Relaxed structures from a DFT study of anatase TiO2 (I41/amd) with Sn on 3.12% of the Ti sites (9.1×10²⁰ cm⁻³); periodic array of neutral dopants, at the undoped r2SCAN lattice

They can include metastable forms, forms that only their symmetry keeps from distorting, and reference structures, such as a clean host or a free molecule. Many lattices were held, and may come from another functional.

A doped cell (64 O, 1 Sn and 31 Ti atoms), relaxed in r2SCAN on the undoped crystal's lattice:
96
Lattice="-7.5551 -7.5551 0 7.5551 -7.5551 0 0 -7.5551 9.58" pbc="T T T"
O 3.777 -10.456 0.747
O 3.778 -6.542 0.747
O 0.009 -14.163 0.788
O -3.778 -10.379 0.784
O -0.009 -10.391 0.788
O -3.777 -6.619 0.784
O -0.01 -6.608 0.788
O 0.009 -2.836 0.787
Ti -3.777 -12.258 1.202
Ti 0 -12.277 1.2
Ti -7.537 -8.499 1.198
Ti -3.778 -8.499 1.199
Ti -0.019 -8.499 1.198
Sn 3.778 -8.499 1.201
Ti -3.777 -4.74 1.201
Ti 0 -4.722 1.2
O -1.886 -12.265 1.612
O 1.885 -12.29 1.612
O -5.658 -8.499 1.614
O -1.898 -8.499 1.614
O -1.886 -4.734 1.612
O 1.885 -4.709 1.612
O 1.821 -8.499 1.653
O 5.734 -8.499 1.654
O 0.017 -16.055 3.21
O -3.778 -12.291 3.185
O -0.001 -12.276 3.19
O 3.777 -12.261 3.185
O -3.778 -8.499 3.191
O -0.018 -8.499 3.21
O -0.001 -4.721 3.19
O 3.777 -8.497 3.261
Ti 1.895 -16.055 3.602
Ti -1.887 -12.277 3.593
Ti 1.886 -12.276 3.593
Ti -1.896 -8.499 3.602
Ti -1.887 -4.721 3.593
Ti 1.886 -4.723 3.593
Ti -1.856 -16.053 3.652
Ti 1.856 -8.499 3.652
O -1.87 -14.159 4.016
O 1.893 -14.162 4
O -5.661 -10.391 4.001
O -1.895 -10.391 4
O 1.871 -10.393 4.015
O 5.684 -10.393 4.016
O -1.894 -6.607 3.999
O 1.87 -6.603 4.016
O -1.885 -16.053 5.607
O 1.887 -16.054 5.585
O -5.666 -12.273 5.588
O -1.889 -12.273 5.588
O 1.889 -12.279 5.587
O 5.667 -12.279 5.588
O -1.888 -8.499 5.584
O 1.886 -8.499 5.606
Ti 1.877 -17.942 5.982
Ti -5.666 -14.151 5.998
Ti -1.888 -14.152 5.998
Ti 1.877 -14.165 5.982
Ti -1.876 -10.387 5.982
Ti 1.889 -10.4 5.997
Ti 5.667 -10.4 5.997
Ti -1.876 -6.61 5.982
O -0.003 -17.942 6.392
O -3.777 -14.164 6.395
O -0.002 -14.164 6.393
O 3.778 -14.162 6.373
O -3.777 -10.39 6.374
O 0.003 -10.387 6.391
O 3.778 -10.389 6.394
O 0.003 -6.61 6.392
O 1.884 -17.961 7.965
O -1.884 -17.938 7.98
O -5.669 -14.168 7.98
O -1.884 -14.17 7.98
O 1.884 -14.148 7.964
O 5.673 -14.149 7.963
O -1.882 -10.405 7.963
O 1.886 -10.385 7.978
Ti 3.777 -14.131 8.329
Ti -3.778 -10.42 8.329
Ti -0.001 -21.719 8.387
Ti -3.777 -17.936 8.377
Ti 0.001 -17.945 8.387
Ti -3.778 -14.172 8.377
Ti 0.001 -14.164 8.387
Ti -0.001 -10.39 8.386
O 3.778 -16.054 8.721
O -0.001 -19.832 8.791
O -3.778 -16.054 8.786
O 0.014 -16.054 8.794
O -3.776 -12.293 8.769
O 0.001 -12.277 8.791
O 3.779 -12.26 8.768
O -0.012 -8.499 8.794
